Simulation summary

Measurements on unstrained SiC (3-layer polytype, F-43m) find a highest zone-centre phonon of 795 cm⁻¹ (Raman). When 33R-carborundum (+1.5% biaxial strain parallel to (0001)) is calculated with GGA-PBEsol (remark: without LO-TO splitting), the highest optical phonon frequency at Γ is 929 cm⁻¹.
When tetragonal In<sub>5</sub>P<sub>4</sub>Sb [I-4m2] (-2% biaxial strain parallel to (001)) is calculated with GFN1-xTB (tight binding) (remark: without LO-TO splitting), the highest optical phonon frequency at Γ is 357 cm⁻¹.
When Hg4S3Te [P-4m2] is calculated with r²SCAN (remark: without LO-TO splitting), the highest optical phonon frequency at Γ is 251 cm⁻¹.
When VAu7 [Fm-3m] is calculated with HISS (remark: without LO-TO splitting), the highest optical phonon frequency at Γ is 173 cm⁻¹.
We ran r²SCAN on BeCu2SnS4 [I-42m] (remark: without LO-TO splitting) and found that its highest optical phonon frequency at Γ is 544 cm⁻¹.
We ran HSE on cubic NbPt<sub>3</sub> [Pm-3m] (biaxially strained by +1% in the (001) plane, cell otherwise fixed) (remark: without LO-TO splitting) and found that its highest optical phonon frequency at Γ is 157 cm⁻¹.
When orthorhombic CsCa<sub>2</sub>TaO<sub>5</sub> [Immm] (keeping the RbCa<sub>2</sub>TaO<sub>5</sub> lattice) is calculated with r²SCAN+D3(BJ)-ATM (remark: without LO-TO splitting), the highest optical phonon frequency at Γ is 743 cm⁻¹.
We ran r²SCAN on orthorhombic Al<sub>6</sub>P<sub>5</sub>As [C222] (under 3 GPa) (remark: without LO-TO splitting) and found that its highest optical phonon frequency at Γ is 469 cm⁻¹.
When Ti4PdHg [P4/mmm] (on the lattice of Zr4PdHg) is calculated with GGA-PBEsol (remark: without LO-TO splitting), the highest optical phonon frequency at Γ is 224 cm⁻¹.
When trigonal LaPtI [P-3m1] is calculated with rev-vdW-DF2 (remark: without LO-TO splitting), the highest optical phonon frequency at Γ is 166 cm⁻¹.
We ran GGA-PBEsol on Sc2GeSe [R-3m] (+2.25% shear strain between [0001] and [1-100]) (remark: without LO-TO splitting) and found that its highest optical phonon frequency at Γ is 264 cm⁻¹.
We ran HSE on HfGe [Pnma] (remark: without LO-TO splitting) and found that its highest optical phonon frequency at Γ is 249 cm⁻¹.
We ran r²SCAN on orthorhombic Zn<sub>3</sub>S<sub>2</sub>Se [Cmc2<sub>1</sub>] (remark: without LO-TO splitting) and found that its highest optical phonon frequency at Γ is 325 cm⁻¹.
We ran r²SCAN on tetragonal BaCaF<sub>4</sub> [I4<sub>1</sub>/amd] (remark: without LO-TO splitting) and found that its highest optical phonon frequency at Γ is 362 cm⁻¹.
When CaAuGaAl2 [I4mm] is calculated with GGA-PBEsol (remark: without LO-TO splitting), the highest optical phonon frequency at Γ is 291 cm⁻¹.
In the lab, unstrained ZrS3 (P21/m) shows a highest zone-centre phonon of 525 cm⁻¹ (Raman). When ZrS3 [P21/m] (+2% uniaxial strain along [100], other dimensions held) is calculated with PET-OMat-S+D3(BJ) (machine-learned potential) (remark: without LO-TO splitting), the highest optical phonon frequency at Γ is 516 cm⁻¹.
When GaAl4N5 [Imm2] is calculated with r²SCAN (remark: without LO-TO splitting), the highest optical phonon frequency at Γ is 802 cm⁻¹.
When Ca3Ga2O6 [I4/mmm] (at 6 GPa) is calculated with r²SCAN (remark: without LO-TO splitting), the highest optical phonon frequency at Γ is 733 cm⁻¹.
We ran GGA-PBEsol on cubic YScF<sub>6</sub> [Fm-3m] (remark: without LO-TO splitting) and found that its highest optical phonon frequency at Γ is 611 cm⁻¹.
We ran r²SCAN on orthorhombic NbPt [Pmma] ([010], [001] shear strain component = +5.4%) (remark: without LO-TO splitting) and found that its highest optical phonon frequency at Γ is 206 cm⁻¹.
We ran r²SCAN+D3(BJ) on orthorhombic Ca<sub>3</sub>MgO<sub>4</sub> [Cmmm] (remark: without LO-TO splitting) and found that its highest optical phonon frequency at Γ is 545 cm⁻¹.
We ran HSE on orthorhombic YPdZn<sub>2</sub>Al [Imm2] (remark: without LO-TO splitting) and found that its highest optical phonon frequency at Γ is 269 cm⁻¹.
When cubic Pt<sub>7</sub>Ni [Fm-3m] (-1% biaxial strain parallel to (001)) is calculated with MEAM (force field) (remark: without LO-TO splitting), the highest optical phonon frequency at Γ is 210 cm⁻¹.
When monoclinic AlGaTe<sub>3</sub> [P2<sub>1</sub>/m] is calculated with r²SCAN+D3(BJ) (remark: without LO-TO splitting), the highest optical phonon frequency at Γ is 302 cm⁻¹.